Computed values

PET-MAD-S 1.6 (machine-learned potential) gives Cd2SnMgO4 (P4mm) a volume of 14.7 Å³ per atom.
r2SCAN meta-GGA gives the Cu-Al compound CuAl3 (Pm-3m) a volume of 14.7 Å³ per atom.
PET-OMAD-S (machine-learned potential) predicts that CaZn2Sb2 (P-3m1) (at 1 GPa) has a volume of 24.2 Å³ per atom. Experiment gives CaZn2Sb2 (P-3m1) at ambient pressure a volume of 25.50 Å³/atom (diffraction).
PBE+D3(BJ) predicts that rock-salt AgCl (Fm-3m) (started as P21/m) has a volume of 21.2 Å³ per atom. As measured, it has a volume of 21.33 Å³/atom (diffraction).